At the r²SCAN level, ScInN2 in P4/mmm shows a bulk modulus B of 198 GPa.
At the GFN1-xTB (tight binding) level, orthorhombic InAuAl2P4 in Pmm2, No. 25 shows a bulk modulus B of 74 GPa.
At the PET-OMat-S (machine-learned potential) level, tetragonal ThNi2Si2 in I4/mmm, No. 139 shows a bulk modulus B of 149 GPa.
At the MACE-MPA-0+D3(BJ) (machine-learned potential) level, monoclinic BeCd4Zn3Se8 in Pm, No. 6 shows a bulk modulus B of 55 GPa.
According to MACE-MPA-0 (machine-learned potential), tetragonal MgAl2TiO6 in P4/mmm, No. 123 has a bulk modulus B of 192 GPa.
At the GGA-PBEsol level, cubic NiSe in F-43m, No. 216 shows a bulk modulus B of 104 GPa.
According to PET-MAD-S 1.6+D3(BJ) (machine-learned potential), orthorhombic Ti3Pt3Ge2Si in C2221, No. 20 has a bulk modulus B of 169 GPa.
At the SevenNet-l3i5 (machine-learned potential) level, cubic V4AlTe8 in F-43m, No. 216 shows a bulk modulus B of 43 GPa.
At the PBE+D3(BJ)-ATM level, tetragonal Sc3AlN4 in P4/mmm, No. 123 shows a bulk modulus B of 213 GPa.
According to PET-OMat-S (machine-learned potential), tetragonal NiCuIn4 in I422, No. 97 has a bulk modulus B of 71 GPa.
At the GGA-PBEsol level, cubic Li2PdAl in F-43m, No. 216 shows a bulk modulus B of 74 GPa.
According to SevenNet-l3i5 (machine-learned potential), monoclinic Ru4GeSi3 in P21, No. 4 has a bulk modulus B of 145 GPa.
According to PW91, half-Heusler TiNiSn has a bulk modulus B of 125 GPa. In experiments on it, the bulk modulus is 124.9 GPa.
At the PET-OMat-S (machine-learned potential) level, ε-TaN in P-62m, No. 189 shows a bulk modulus B of 308 GPa. As measured, it has a bulk modulus of 288 GPa (powder, synchrotron X-ray diffraction in a diamond anvil cell).
According to GGA-PBE, InGa2P3 in P63mc has a bulk modulus B of 69 GPa.
According to rigid-ion Morse (force field), BaFe2ZrO6 in R3 has a bulk modulus B of 147 GPa.
At the MACE-MPA-0 (machine-learned potential) level, orthorhombic LaOH in Fddd, No. 70 shows a bulk modulus B of 81 GPa.
According to PBE+D3(BJ), 1T-SnSSe has a bulk modulus B of 35 GPa.
At the MACE-MPA-0 (machine-learned potential) level, rhombohedral Cr3TiN in R-3m, No. 166 (remark: doubtful) shows a bulk modulus B of 211 GPa.
At the PET-OMAD-S (machine-learned potential) level, Ru4SnSi3 in R3 shows a bulk modulus B of 193 GPa.
According to r²SCAN, L12 ScPt3 in Pm-3m has a bulk modulus B of 220 GPa.
At the PET-OMat-S (machine-learned potential) level, orthorhombic FePt2Co in Pmmm, No. 47 shows a bulk modulus B of 69 GPa.
According to SevenNet-0 (machine-learned potential), B1 TaC has a bulk modulus B of 319 GPa. In the lab, it shows a bulk modulus of 330 GPa.
At the MACE-MPA-0 (machine-learned potential) level, tetragonal FePt2Ni in P4/mmm, No. 123 (remark: not the ground state) shows a bulk modulus B of 217 GPa.
At the GGA-PBE level, Ni shows a bulk modulus B of 196 GPa. In experiments on Ni (Fm-3m), the bulk modulus is 177.3 GPa (293 K, unmagnetised, soft).
According to rigid-ion Morse (force field), zinc-blende MgO has a bulk modulus B of 121 GPa. Measurements on MgO (rock-salt, Fm-3m) find a bulk modulus of 167 GPa (extrapolated to the athermal limit).
According to PBE+D3(BJ), hexagonal InGaS2 in P-6m2, No. 187 has a bulk modulus B of 33 GPa.
According to PET-OMat-S (machine-learned potential), monoclinic EuGa2S2Se2 in Pm, No. 6 has a bulk modulus B of 32 GPa.
According to PET-MAD-S 1.6 (machine-learned potential), alpha-Sc has a bulk modulus B of 48 GPa. As measured, Sc (P63/mmc) has a bulk modulus of 58.4 GPa (hcp, 298 K).
According to PET-OMAD-S (machine-learned potential), tetragonal WMoS6 in P4/mmm, No. 123 has a bulk modulus B of 96 GPa.
At the GGA-PBEsol level, orthorhombic AgTlSe in Pnma, No. 62 shows a bulk modulus B of 54 GPa.
According to PET-OMat-S (machine-learned potential), monoclinic H12CrP4Cl2I in C2/m, No. 12 has a bulk modulus B of 5 GPa.